We ran hybrid DFT (HSE06) on monoclinic ordered Cd0.5Hg0.5AsP (C2, #5) (1/1 SL) and found that its calculated band gap is 0.5 eV. When wurtzite MgSe (P63mc) is calculated with hybrid DFT (HSE06), the electron band mass is 0.21 m_e. When tetragonal TaNb2WGa2 (P4mm, #99) (1/1 SL) is calculated with r2SCAN+rVV10 (remark: doubtful: it includes the strain energy of another functional's geometry), the enthalpy of formation is -0.1 eV atom⁻¹. When tetragonal La2Rh2Pd2BiSbAs2 (P4mm, #99) (1/1 SL) is calculated with DFT-PBEsol, the enthalpy of formation is -0.9 eV atom⁻¹. When monoclinic ordered Ta0.5Nb0.5As0.5P0.5 (Pm, #6) (2/2 SL) is calculated with DFT (r2SCAN), the mean bond length at the Nb site for 6-fold coordination is 2.582 Å and the mean bond length at the Ta site for 6-fold coordination is 2.579 Å. We ran DFT-PBEsol on rhombohedral Hf2Sc2IrNi2Zn (R3m, #160) (4/4 SL) and found that its calculated band gap is 0.0 eV. When orthorhombic Co2PtPdCuSi (Pmm2, #25) (1/1 SL) is calculated with DFT (LDA) (remark: doubtful: it includes the strain energy of another functional's geometry), the enthalpy of formation is 0.1 eV atom⁻¹. We ran PET-MAD-S 1.6 (machine-learned potential) on tetragonal TaNbWAl (P4mm, #99) (1/1 SL) and found that its B0 is 167 GPa. When cubic ordered V3Al0.5Ga0.5 (Pm-3, #200) (1/1 SL) is calculated with hybrid DFT (HSE06), the calculated band gap is 0.0 eV. We ran DFT (r2SCAN) on AgInSe2 (R-3m) and found that its atomic volume is 23 Å³ per atom. Experiment gives AgInSe2 (I-42d) a volume of 27.27 Å³/atom (diffraction). When hexagonal CaFeRuNi3 (P6/mmm, #191) (2/2 SL) is calculated with DFT-PBEsol, the magnetic moment is 0.7 μB/atom. When tetragonal VCr2 (I4/mmm, #139) is calculated with DFT (r2SCAN), the calculated band gap is 0.0 eV.